Calculated properties

Q: What does rev-vdW-DF2 give for Sb2O3 in Fd-3m (remark: without LO-TO splitting)?
A: The highest phonon wavenumber at q = 0 (without LO–TO splitting) is 677 cm⁻¹.
In experiments on Sb2O3 (Pccn), the highest zone-centre phonon is 683 cm⁻¹ (by Raman scattering).

Task: estimate the PBE result for Sr3SSe2 in P-6m2 (remark: without LO-TO splitting).
Answer: highest phonon wavenumber at q = 0 (without LO–TO splitting) 256 cm⁻¹

Q: What does PET-OMat-S (machine-learned potential) give for AgZrS2 in R3m (in the LiZrS2 lattice) (remark: without LO-TO splitting)?
A: The highest phonon wavenumber at q = 0 (without LO–TO splitting) is 338 cm⁻¹.

Q: What does PET-OMAD-S (machine-learned potential) give for β-tritin tetranitride in P63/m (remark: without LO-TO splitting)?
A: The highest phonon wavenumber at q = 0 (without LO–TO splitting) is 755 cm⁻¹.

Task: estimate the rev-vdW-DF2 result for Nb2CuAl in Pmmm (remark: without LO-TO splitting).
Answer: highest phonon wavenumber at q = 0 (without LO–TO splitting) 341 cm⁻¹

Task: estimate the MACE-MPA-0 (machine-learned potential) result for InP in P63mc (on the lattice of InAs) (remark: without LO-TO splitting).
Answer: highest phonon wavenumber at q = 0 (without LO–TO splitting) 283 cm⁻¹
As measured, unstrained InP (zincblende, F-43m) has a highest zone-centre phonon of 308.2 cm⁻¹ (4.2 K, quoted from earlier work).

Task: estimate the PET-MAD-S 1.6 (machine-learned potential) result for WMoS6 in P4/mmm (remark: without LO-TO splitting).
Answer: highest phonon wavenumber at q = 0 (without LO–TO splitting) 436 cm⁻¹

Q: What does PBE give for a 2D sheet of BiSc3Se2Te4 (remark: without LO-TO splitting)?
A: The highest phonon wavenumber at q = 0 (without LO–TO splitting) is 247 cm⁻¹.

Q: What does PBEsol give for MgHgSeTe in Pmm2 (remark: without LO-TO splitting)?
A: The highest phonon wavenumber at q = 0 (without LO–TO splitting) is 271 cm⁻¹.

Q: What does LDA give for 2H-tungsten(IV) selenide in P63/mmc ((0001)-plane biaxial strain: +2%, cell clamped out of plane) (remark: without LO-TO splitting)?
A: The highest phonon wavenumber at q = 0 (without LO–TO splitting) is 304 cm⁻¹.
Measurements on unstrained WSe2 (P63/mmc) find a highest zone-centre phonon of 310 cm⁻¹ (resonant Raman scattering).

Q: What does SevenNet-l3i5 (machine-learned potential) give for Mn3Ni3BiP2 in P-6 (remark: without LO-TO splitting)?
A: The highest phonon wavenumber at q = 0 (without LO–TO splitting) is 373 cm⁻¹.

Q: What does PBEsol give for CdSiN2 in R3m (+1% biaxial strain parallel to (0001)) (remark: without LO-TO splitting)?
A: The highest phonon wavenumber at q = 0 (without LO–TO splitting) is 1053 cm⁻¹.

Task: estimate the PBEsol result for titanium(IV) oxide(B) (remark: without LO-TO splitting).
Answer: highest phonon wavenumber at q = 0 (without LO–TO splitting) 837 cm⁻¹
When TiO2 (C2/m) is measured, the highest zone-centre phonon is 857 cm⁻¹ (nanostructure, Raman spectroscopy).

Task: estimate the GFN1-xTB (tight binding) result for B2NP in P3m1 (+2% strain applied along the [0001] axis) (remark: without LO-TO splitting).
Answer: highest phonon wavenumber at q = 0 (without LO–TO splitting) 912 cm⁻¹

Q: What does PBEsol give for TiV in Pmmn (remark: without LO-TO splitting)?
A: The highest phonon wavenumber at q = 0 (without LO–TO splitting) is 267 cm⁻¹.

Q: What does PBE give for tetragonal WSi2 in I4/mmm (-1.2% biaxial strain in the (001) plane) (remark: without LO-TO splitting)?
A: The highest phonon wavenumber at q = 0 (without LO–TO splitting) is 441 cm⁻¹.
In the lab, WSi2 (I4/mmm) shows a highest zone-centre phonon of 450 cm⁻¹ (film, Raman scattering).

Task: estimate the rigid-ion Morse (force field) result for ZrTiO4 in Cmmm (+1.5% uniaxial strain along [001]) (remark: without LO-TO splitting).
Answer: highest phonon wavenumber at q = 0 (without LO–TO splitting) 906 cm⁻¹
When unstrained ZrTiO4 (alloy, Pbcn) is measured, the highest zone-centre phonon is 799 cm⁻¹ (Raman spectroscopy).

Q: What does SevenNet-0 (machine-learned potential) give for TiTaCSi in R3m (remark: without LO-TO splitting)?
A: The highest phonon wavenumber at q = 0 (without LO–TO splitting) is 596 cm⁻¹.

Q: What does PBEsol give for delafossite YCuO2 in R-3m (+0.5% strain applied along the [0001] axis) (remark: without LO-TO splitting)?
A: The highest phonon wavenumber at q = 0 (without LO–TO splitting) is 669 cm⁻¹.

Q: What does LDA give for NaBr2F in P4/mmm (remark: without LO-TO splitting)?
A: The highest phonon wavenumber at q = 0 (without LO–TO splitting) is 292 cm⁻¹.

Q: What does PET-OMat-S (machine-learned potential) give for Al3As2Sb in P3m1 (remark: without LO-TO splitting)?
A: The highest phonon wavenumber at q = 0 (without LO–TO splitting) is 366 cm⁻¹.

Q: What does PBEsol give for ZnGeSi2O7 in C2 (remark: without LO-TO splitting)?
A: The highest phonon wavenumber at q = 0 (without LO–TO splitting) is 1044 cm⁻¹.

Task: estimate the PBE+D3(BJ) result for ε-indium(II) selenide in P-6m2 ((0001)-plane biaxial strain: +2%, cell clamped out of plane) (remark: without LO-TO splitting).
Answer: highest phonon wavenumber at q = 0 (without LO–TO splitting) 216 cm⁻¹
When unstrained InSe (P-6m2) is measured, the highest zone-centre phonon is 226 cm⁻¹ (Raman scattering).

Task: estimate the CHGNet 0.3.0 (machine-learned potential) result for SrBaTi2O6 in P4/mmm (remark: without LO-TO splitting).
Answer: highest phonon wavenumber at q = 0 (without LO–TO splitting) 720 cm⁻¹

Task: estimate the PET-MAD-S 1.6 (machine-learned potential) result for InBeAs in P63/mmc (remark: without LO-TO splitting).
Answer: highest phonon wavenumber at q = 0 (without LO–TO splitting) 588 cm⁻¹

Q: What does PET-OMat-S+D3(BJ) (machine-learned potential) give for 2H-stannic sulfide in P-3m1 (remark: without LO-TO splitting)?
A: The highest phonon wavenumber at q = 0 (without LO–TO splitting) is 337 cm⁻¹.
Measurements on SnS2 (P-3m1) find a highest zone-centre phonon of 339 cm⁻¹ (single crystal, room-temperature far-infrared reflectivity).

Q: What does GFN1-xTB (tight binding) give for Ge (germanium) (remark: without LO-TO splitting)?
A: The highest phonon wavenumber at q = 0 (without LO–TO splitting) is 228 cm⁻¹.
When it is measured, the highest zone-centre phonon is 300.5 cm⁻¹ (diamond cubic, 300 K, micro-Raman spectroscopy).

Q: What does PBE+D4 give for Al2SeS in P-6m2 (remark: without LO-TO splitting)?
A: The highest phonon wavenumber at q = 0 (without LO–TO splitting) is 488 cm⁻¹.

Task: estimate the PET-OMAD-S (machine-learned potential) result for GeSi3C4 in P3m1 (remark: without LO-TO splitting).
Answer: highest phonon wavenumber at q = 0 (without LO–TO splitting) 881 cm⁻¹

Q: What does PET-OMat-S (machine-learned potential) give for Ca3SiTe in P-6m2 (remark: without LO-TO splitting)?
A: The highest phonon wavenumber at q = 0 (without LO–TO splitting) is 317 cm⁻¹.

Task: estimate the PBE result for 2H-silver gallate (remark: without LO-TO splitting).
Answer: highest phonon wavenumber at q = 0 (without LO–TO splitting) 652 cm⁻¹
When AgGaO2 (3-layer polytype, R-3m) is measured, the highest zone-centre phonon is 674 cm⁻¹ (powder, Raman).

Q: What does MACE-MPA-0 (machine-learned potential) give for ScBi2AlO6 in R-3 (remark: without LO-TO splitting)?
A: The highest phonon wavenumber at q = 0 (without LO–TO splitting) is 642 cm⁻¹.